When CsK2Sb in Fm-3m is calculated with GW (G0W0 from LDA), the calculated smallest direct gap is 1.508 eV. In experiments on it, the band gap is 1.0 eV (cubic, AlCu2Mn type, p-type).
We ran PBE0@PBE on wurtzite ZnO in P6_3mc (+2.25% (0001) biaxial strain, out-of-plane dimension fixed) and found that its calculated smallest direct gap is 3.238 eV. As measured, unstrained ZnO (wurtzite, P63mc) has a band gap of 3.2 eV.
We ran HSE06@PBE on RbI in Pm-3m (lattice parameters set to CsI values) and found that its calculated smallest direct gap is 4.239 eV. In the lab, unstrained RbI (rocksalt, Fm-3m) shows a band gap of 6.1 eV.
We ran GW (G0W0 from PBE) on MgBe2N2 in P-3m1 (uniaxial strain ε = +1% along [0001]) and found that its calculated smallest direct gap is 6.520 eV.
When Si2As2O in Cmc2_1 is calculated with mBJ, the calculated smallest direct gap is 1.811 eV.
When rutile MgF2 (under 9 GPa pressure) is calculated with HSE, the calculated smallest direct gap is 9.959 eV. Measurements on MgF2 (P42/mnm) at ambient pressure find a band gap of 12.0 eV.
We ran HSE06@PBE on SrGaSnH in P3m1 (+4.5% uniaxial strain along [0001], other dimensions held) and found that its calculated smallest direct gap is 1.020 eV.
When zinc-blende CdSe in F-43m is calculated with WC, the calculated smallest direct gap is 0.441 eV. When it is measured, the band gap is 1.7 eV (sphalerite, 300 K, direct).
We ran GW (G0W0 from PBE) on B1 MgS and found that its calculated smallest direct gap is 5.281 eV.
When zinc-blende BN (uniaxially strained by +3% along [110], zero transverse strain) is calculated with GGA-PBE, the calculated smallest direct gap is 8.223 eV. As measured, BN (hexagonal layered, P63/mmc) has a smallest direct gap of 6.36 eV (film, 300 K, photocurrent excitation spectroscopy).
We ran HSEsol on ceria (CeO2) in Fm-3m ((001) biaxial strain, ε = +0.75%) and found that its calculated smallest direct gap is 3.586 eV. When unstrained CeO2 (cubic fluorite, Fm-3m) is measured, the smallest direct gap is 3.27 eV (powder, UV-vis absorption).
We ran LDA on B1 MgSe (shear strain of +5.4% between the [110] and [001] directions) and found that its calculated smallest direct gap is 2.312 eV. In experiments on unstrained MgSe (zinc blende, F-43m), the band gap is 4.05 eV (300 K).
We ran HSE06@PBE on zinc-blende GaAs in F-43m and found that its calculated smallest direct gap is 1.129 eV. As measured, it has a band gap of 1.42 eV (296 K, photoluminescence peak).
When 3C-SiC in F-43m (+0.8% uniaxial strain along [110]) is calculated with LDA, the calculated smallest direct gap is 4.464 eV. Measurements on unstrained SiC (cubic, F-43m) find a smallest direct gap of 6.0 eV (300 K).
When cubic CdTe (uniaxial strain ε = +2.4% along [110]) is calculated with WC, the calculated smallest direct gap is 0.539 eV. Measurements on unstrained CdTe (F-43m) find a band gap of 1.45 eV (298 K).
We ran GGA-PBEsol on otavite (CdCO3) in R-3c (under 3 GPa pressure) and found that its calculated smallest direct gap is 3.806 eV.